Computed values

PBEsol gives Er substituting for Mo in scheelite-type SrMoO4 (I41/a) (1 in 4) a lattice constant c of 11.75 Å, a mean distance from the doped site to its 4 nearest neighbours of 2.030 Å and a change in volume per atom of 1.643 %.
PBEsol gives Se_O (next to 5 Li and 1 U) in tetragonal Li4UO5 (I4/m) (1 of 20 replaced) a lattice constant c of 4.371 Å, a mean distance from the doped site to its 6 nearest neighbours of 2.475 Å and a change in volume per atom of 8.797 %.
r²SCAN predicts that RhNiAl2 (P4/mmm) (remark: doubtful) has a lattice constant c of 9.214 Å.
r²SCAN gives tetragonal Yb2SnGe2 (P4/mbm) (remark: doubtful: two programs disagree under PBEsol) a lattice constant c of 4.281 Å. When it is measured, a = 7.403, c = 4.353 Å (single crystal, single-crystal XRD).
r²SCAN gives Cl_F in rhombohedral FrRhF6 (R-3) (1 of 18 replaced) a lattice constant c of 8.173 Å, a mean distance from the doped site to its nearest neighbour of 2.231 Å and a change in volume per atom of 3.770 %.
r²SCAN predicts that Hf_Sc (site 3 of 3) in tetragonal Sc5Pt4Sn (P4/mmm) (1 of 20 replaced) (remark: doubtful) has a lattice constant c of 17.47 Å.
r²SCAN gives C_O (next to 2 Ga and 1 Ir) in tetragonal IrGaO4 (I41md) (C doping level: 12.5%) a lattice constant c of 6.210 Å and a change in volume per atom of 4.711 %.
r²SCAN gives Al substituting for Ni (site 5 of 5) in VNi12Sb3 (P4/mmm) (8.33% Al) a lattice constant c of 15.00 Å, a mean distance from the doped site to its 12 nearest neighbours of 2.659 Å and a change in volume per atom of 2.849 %.
PBEsol gives orthorhombic YCu2Al2 (Fmmm) (remark: doubtful) a lattice constant c of 9.805 Å.
r²SCAN predicts that Cd_Pd (site 4 of 4) in tetragonal Pd9ZnBi2 (P4/mmm) (Cd doping level: 11.1%) has a lattice constant c of 12.35 Å, a mean distance from the doped site to its 12 nearest neighbours of 2.901 Å and a change in volume per atom of 3.156 %.
r²SCAN predicts that Nb_Ta (site 1 of 2) in trigonal K2NaTa3O9 (P-3m1) (1 of 6 replaced) (remark: doubtful: the cells may differ in a second way, such as a distortion that only some of them made, so their differences needn't come from the stated change) has a lattice constant c of 6.894 Å, a mean distance from the doped site to its 6 nearest neighbours of 1.992 Å and a change in volume per atom of 0.297 %.
r²SCAN gives As_O (site 2 of 2) in minium (red lead) (1 of 16 replaced) a lattice constant c of 6.748 Å, a mean distance from the doped site to its 3 nearest neighbours of 2.746 Å and a change in volume per atom of 2.338 %.